Calculated properties

* rhombohedral RbClO3 (R3m, No. 160): PBE lattice constant a 6.046 Å, lattice constant c 9.524 Å; vs experiment: a = 6.089, c = 8.174 Å (298 K, X-ray powder diffraction)
* CrB-type ScSi: MS2 lattice constant a 4.002 Å, lattice constant b 9.864 Å, lattice constant c 3.643 Å; vs experiment: a = 3.988, b = 9.882, c = 3.659 Å (powder, experimental cell quoted from ICSD 42946, on the paper's own axes)
* cubic RbBH4 (F-43m, No. 216): PBE lattice constant a 7.035 Å
* Ta2AlC MAX phase: BEEF-vdW lattice constant a 3.091 Å, lattice constant c 13.958 Å; vs experiment: a = 3.07, c = 13.8 Å (MAX phase)
* β-GeTe: r²SCANh lattice constant a 5.964 Å; vs experiment: a = 5.986 Å (diffraction)
* 3R-ZrCl2 (R3m): HSE06+D3 lattice constant a 3.345 Å, lattice constant c 18.903 Å; vs experiment: a = 3.382, c = 19.378 Å (3-layer polytype, single crystal, single-crystal X-ray diffraction)
* orthorhombic PbBi2S4 (lead bismuth sulfide) (Pnma, No. 62): r²SCANh (remark: it relaxed far from the starting structure) lattice constant a 12.209 Å, lattice constant b 4.044 Å, lattice constant c 14.743 Å; vs experiment: a = 11.79, b = 4.1, c = 14.59 Å (diffraction, on the paper's own axes)
* MgCr2O4 (Fd-3m): PBE lattice constant a 8.387 Å; vs experiment: a = 8.322 Å (spinel)
* melilite-type Ca2ZnSi2O7: revPBE+D3 lattice constant a 7.834 Å, lattice constant c 5.011 Å; vs experiment: a = 7.87, c = 5.01 Å (melilite, 298 K, X-ray diffraction)
* Co2B (I4/mcm): RPBE lattice constant a 4.986 Å, lattice constant c 4.310 Å; vs experiment: a = 5.014, c = 4.219 Å (Guinier powder XRD)
* orthorhombic PtSi (Pnma, No. 62): revPBE+D3 lattice constant a 5.541 Å, lattice constant b 3.564 Å, lattice constant c 5.899 Å; vs experiment: a = 5.61, b = 3.6, c = 5.95 Å (powder, X-ray diffraction, on the paper's own axes)
* monoclinic TaCl3 (tantalum chloride) (C2/m, No. 12): rev-vdW-DF2 lattice constant a 6.145 Å, lattice constant b 9.815 Å, lattice constant c 6.366 Å, cell angle β 106.35 degrees
* hexagonal Lu (P63/mmc, No. 194): vdW-DF-cx lattice constant a 3.448 Å, lattice constant c 5.352 Å; vs experiment: a = 3.503 Å
* KAg11V4O16 (Pbca): LDA lattice constant a 10.160 Å, lattice constant b 16.077 Å, lattice constant c 10.337 Å
* hedenbergite (CaFeSi2O6): r²SCAN0 lattice constant a 9.794 Å, lattice constant b 8.990 Å, lattice constant c 5.228 Å, cell angle β 104.71 degrees; vs experiment: a = 9.843, b = 9.007, c = 5.24 Å (1.4 K, powder neutron diffraction, on the paper's own axes)
* triclinic WOF4 (P-1, No. 2): revPBE+D3 (remark: D3 may have made this false) lattice constant a 5.242 Å, lattice constant b 8.871 Å, lattice constant c 8.896 Å, cell angle α 112.25 degrees, cell angle β 93.12 degrees, cell angle γ 93.41 degrees